First-principles data

Formula & Symmetry & System & Theory & Remark & Result & measured \\
\hline
Ba$_{3}$Lu$_{4}$O$_{9}$ & #155 & shear strain of +1.8% between the [11$\bar{2}$0] and [1$\bar{1}$00] directions & HSE & - & calculated lowest direct band-gap energy E$_{dir}$ 4.699 eV & unstrained Ba3Lu4O9 (R3): band gap = 5.64 eV (powder, diffuse reflectance) \\
Nb$_{3}$TaMo$_{4}$ & #123 & - & r²SCAN & - & lowest optical phonon frequency at Γ (imaginary shown as negative) 55.43 1/cm & - \\
rutile vanadium(IV) oxide & - & 10 GPa & BEEF-vdW & - & lowest optical phonon frequency at Γ (imaginary shown as negative) -240.6 1/cm & - \\
HfMoZn$_{4}$ & #216 & - & revTPSS & - & atomic volume 14.1 A^3/atom & - \\
Hf$_{4}$InC$_{2}$As & #187 & - & rSCAN & - & DOS near E$_{F}$ (about ±0.2 eV) 0.373 states/eV per atom & - \\
HfGaGe & #74 & - & HISS & - & DOS near E$_{F}$ (about ±0.2 eV) 0.429 states/eV per atom & - \\
MgHg$_{4}$STe$_{4}$ & #119 & - & GGA-PBEsol & - & Voigt–Reuss–Hill shear modulus 12.87 GPa; E$_{VRH}$ 35.12 GPa; stiffness matrix element C11 67.32 GPa; stiffness matrix element C12 26.11 GPa; stiffness matrix element C13 37.64 GPa; stiffness matrix element C33 51.37 GPa & - \\
LaFeCo$_{2}$ & #12 & - & SevenNet-0 (machine-learned potential) & - & atomic volume 17.7 A^3/atom & - \\
GeSn$_{4}$C & #8 & - & r²SCAN & without LO-TO splitting & highest optical phonon frequency at Γ 595 1/cm & - \\
LiSmS$_{2}$ & #166 & - & GGA-PBEsol & - & lowest optical phonon frequency at Γ (imaginary shown as negative) 159.3 1/cm & - \\
Cd$_{2}$HgZnS$_{4}$ & #25 & - & r²SCAN+SOC & - & calculated lowest direct band-gap energy E$_{dir}$ 1.141 eV & - \\
Au$_{2}$ZnSiS$_{4}$ & #121 & - & HSE & - & heat of formation -0.39 eV/atom & - \\